Simulation summary

With DFT-PBE, we obtain for N<sub>O</sub> (site 2 of 6) in Hf<sub>3</sub>ZrO<sub>8</sub> in Pmm2, #25 (1 in every 16 substituted) a M<sub>tot</sub> per cell of 1 Bohr magnetons and a highest spin moment of any atom of 0.673 Bohr magnetons. Calculations on Sc<sub>3</sub>AlN<sub>4</sub> (010) in C2/m, #12 (7.7 Å thick film) with DFT (r2SCAN) yield a γ<sub>surf</sub> of 2.88 J m-2. With PET-OMAD-S+D3(BJ) (machine-learned potential), we obtain for Hf<sub>3</sub>ZrSe<sub>8</sub> in P2/m, #10 a V/N of 22.5 Å3/atom. With DFT (r2SCAN), we obtain for face-centered cubic Au a length of lattice vector a of 4.124 angstrom, a ρ<sub>calc</sub> of 18.65 g/cm³, a mean NN distance of 2.916 angstrom and an average bond length from Au to its 12 closest atoms of 2.916 angstrom. In the lab, it shows a = 4.079 Å (298 K) and a density of 19.3 g/cm³ (native gold). Calculations on Na<sub>6</sub>S<sub>5</sub>O in P31m, #157 with PBE+D3(BJ) (remark: doubtful: it includes the strain energy of another functional's geometry) yield an energy relative to the composition-weighted average of NaO and NaS in their P-62m forms of -8.714 meV atom⁻¹. Calculations on a sheet of BiSbS3 in Cm (2 layers) with r²SCAN+D3(BJ) yield an electron effective mass m* of 0.32 m_0. Calculations on fcc Ir (001) in Fm-3m, #225 (3.8 Å thick film) with optB86b-vdW yield a theoretical E<sub>gap</sub> of 0.00 eV. In the lab, bulk Ir (Fm-3m) shows a band gap of 0 eV (a metal, no gap). Calculations on Ta<sub>2</sub>O<sub>5</sub> (010) in Cmmm, #65 (19.4 Å thick film) with PET-MAD-S 1.6 (machine-learned potential) yield a γ<sub>surf</sub> of 0.77 J m-2.